| Crystal | Symmetry | Case | Method | Volume [Å³/atom] | experiment |
|---|---|---|---|---|---|
| AlIn2As3 | No. 119 | - | LAK | 28 | - |
| Ca2TiPbO6 | Fm-3m | - | WC | 13 | - |
| AlGaNAs | No. 160 | - | MS2 | 17 | - |
| Al9CuAg2 | No. 123 | +1.6% biaxial strain in the (001) plane | EAM (force field) | 17 | - |
| Ni2SSe | No. 187 | - | PBEsol | 14 | - |
| Ni5CuFe2 | No. 47 | - | PBE | 11 | - |
| TaScSn2O6 | No. 123 | - | SevenNet-l3i5 (machine-learned potential) | 14 | - |
| 2H-SiC | P63mc | - | AM05 | 10 | volume = 10.34 Å³/atom (diffraction) |
| Zn5S3SeTe | No. 160 | - | PBE | 23 | - |
| Li6F5Br | No. 10 | - | PET-OMAD-S (machine-learned potential) | 11 | - |
| TiPbO2S | No. 123 | - | PET-OMat-S (machine-learned potential) | 16 | - |
| Fe5Ni3Pt2 | R-3m | - | PBE | 13 | - |